First-principles data

tetragonal V2In (space group I4/mmm) by N12 => volume 16 Å³ per atom
Pb (space group Fm-3m) by LDA => volume 29 Å³ per atom; vs measured: volume 30.33 Å³/atom (diffraction)
tetragonal WMoPt4 (space group P4/mmm), ε_[001] = +0.8%, uniaxial by EAM (force field) => volume 16 Å³ per atom
orthorhombic BaAu2SnSe4 (space group I222) by PET-OMat-S (machine-learned potential) => volume 31 Å³ per atom
Ga2Al3P3Sb2 (space group R3m) by PET-OMAD-S (machine-learned potential) => volume 23 Å³ per atom
cubic In3Li (space group Pm-3m) by TM => volume 22 Å³ per atom
P (space group R-3m), at 6 GPa by HSE06+D3 => volume 19 Å³ per atom; vs measured: P (Cmce) at ambient pressure: volume 19.03 Å³/atom (293 K, diffraction)
monoclinic HgZnSeS (space group Cc), ε_[010] = -1.2%, uniaxial by HSE06 => volume 24 Å³ per atom